Simulation summary

r²SCAN+rVV10 run on BaYAgSe3 (P21/m) finished: single-crystal elastic constant C46 = -0.4 GPa
r²SCAN+rVV10 run on C14H10N4 (P21/c) finished: formation energy from the elements = 0.1 eV atom⁻¹
DFT-r2SCAN run on MgGa8Al2 (P-1) finished: single-crystal elastic constant C24 = 0.4 GPa, single-crystal elastic constant C25 = 1.4 GPa, single-crystal elastic constant C26 = -0.2 GPa, single-crystal elastic constant C34 = 3.2 GPa, single-crystal elastic constant C35 = -1.2 GPa, single-crystal elastic constant C36 = -1.0 GPa
r²SCAN+rVV10 run on Hg7P4Br6 (P21/c) finished: me* (DOS) = 0.53 mₑ, CB effective density of states at 300 K = 9.7e+18 cm^-3, CB1–CB2 separation = 0.28 eV, effective mass of holes = 2.4 mₑ, effective hole mass for density of states calculations = 3.8 mₑ, 300 K effective density of valence-band states NV = 1.9e+20 cm^-3
r²SCAN+rVV10 run on CaLa2Te3 (P-3m1) finished: electronic DOS at the Fermi energy = 0.47 per eV per atom
r²SCAN+rVV10 run on Rb3K4NaBr8 (R-3m) finished: E(VB) − E(VB−1) = 0.00 eV
r²SCAN+rVV10 run on Ca3Se2S (P-3m1) finished: effective hole mass parallel to the ab plane = 0.67 mₑ, c-axis hole effective mass = 0.99 mₑ
r²SCAN+rVV10 run on Ca2PtBi (P4/mmm) finished: density of states at the Fermi level with spin-orbit coupling = 0.28 per eV per atom
DFT-r2SCAN run on Ba2SrLaO4 (P2/m) finished: compression modulus = 92 GPa
r²SCAN+rVV10 run on WOCl4 (I4) finished: electric field gradient Vzz at W = -10.9 ×10²¹ V/m², ηQ(W) = 0.00, electric field gradient Vzz at O = 0.17 ×10²¹ V/m², ηQ(O) = 0.00, unsigned quadrupole coupling constant (QCC) of O = 0.105 MHz, highest-frequency O NQR line = 0.032 MHz
DFT-r2SCAN run on FeNi2 (C2/m) finished: μ_0M_s = 1.53 T, spin polarization at the Fermi level = -65 %; vs expt.: FeNi2 (alloy, Fm-3m): saturation moment per atom = 1.444 μB (2 K, SQUID)
r²SCAN+U run on Tl4Mg3MnF12 (Im-3m) finished: number of 2p electrons per fluorine atom in filled states = 5.7, centre of gravity of the occupied F 2p states with respect to the top of the valence band = -3.58 eV
DFT-r2SCAN run on Hf2RhGa2 (P4/mbm) finished: number of 4p electrons per gallium atom in filled states = 2.4, centroid of the occupied Ga 4p PDOS (EF = 0) = -3.04 eV
DFT-r2SCAN run on Ta4NbW4 (I4/mmm) finished: electronic DOS at the Fermi energy = 0.83 per eV per atom
r²SCAN+rVV10 run on Sr2CaSnSe4 (P2/m) finished: E_hull = 43 meV per atom, cohesive energy (E_coh) = 4.40 eV atom⁻¹, mass per unit volume = 4.72 g cm⁻³, DFT+SOC formation energy = -1.850 eV atom⁻¹
DFT-r2SCAN run on Rh2PdSn4 (C2/m), recoil-free γ-ray resonance absorption by tin-119 finished: average isomer shift relative to CaSnO3 or SnO2 = 1.99 mm/s
r²SCAN+rVV10 run on RbLiTlI3 (P21/m) finished: distance between the nearest lithium and iodine atoms = 2.70 Å, distance between the nearest thallium and iodine atoms = 3.44 Å, distance between the nearest rubidium and iodine atoms = 3.60 Å
DFT-r2SCAN run on La2Pd5Cu2 (P4/mmm) (remark: metallic, and in good metals electrons carry most of the heat) finished: Pugh ratio (K/G) = 4.46, longitudinal sound velocity vL = 3.97 km s⁻¹, shear wave velocity = 1.65 km s⁻¹, average speed of sound = 1.87 km s⁻¹, Debye temperature = 211 K, minimum lattice contribution to the thermal conductivity = 0.58 W/mK
DFT-r2SCAN run on La6Ir4Pd (I-42m) finished: distance between the nearest lanthanum and palladium atoms = 2.93 Å, distance between the nearest iridium and palladium atoms = 2.98 Å, distance between the nearest lanthanum and iridium atoms = 2.99 Å
DFT-r2SCAN run on LaY3Al8 (P3m1) finished: number of 5d electrons per lanthanum atom in filled states = 2.5, centroid of the occupied La 5d PDOS (EF = 0) = -2.00 eV, number of 4f electrons per lanthanum atom in filled states = 0.2, centroid of the occupied La 4f PDOS (EF = 0) = -1.31 eV, number of 4d electrons per yttrium atom in filled states = 2.2, centroid of the occupied Y 4d PDOS (EF = 0) = -1.81 eV
r²SCAN+U run on natisite-type Li2VSiO5 finished: single-crystal elastic constant C11 = 259 GPa, single-crystal elastic constant C12 = 69.8 GPa, single-crystal elastic constant C13 = 74.1 GPa, single-crystal elastic constant C33 = 129 GPa, single-crystal elastic constant C44 = 67.7 GPa, single-crystal elastic constant C66 = 72.8 GPa
r²SCAN+rVV10 run on C5H12Br3Cu2N (P-1) finished: distance between the nearest nitrogen and hydrogen atoms = 1.03 Å, distance between the nearest hydrogen and carbon atoms = 1.09 Å, distance between the nearest copper and bromine atoms = 2.42 Å, distance between the nearest hydrogen and bromine atoms = 2.44 Å
DFT-r2SCAN run on α-BeSO4 finished: Pugh ratio (K/G) = 0.99, longitudinal sound velocity vL = 5.86 km s⁻¹, shear wave velocity = 3.84 km s⁻¹, average speed of sound = 4.21 km s⁻¹, Debye temperature = 553 K, minimum lattice contribution to the thermal conductivity = 1.5 W/mK
DFT-r2SCAN run on NbV5W6 (Immm) finished: perceptual lightness L* = 80, a* coordinate in CIELAB color space = 0.00, CIE b* = 1, CIE 1976 a,b chroma = 1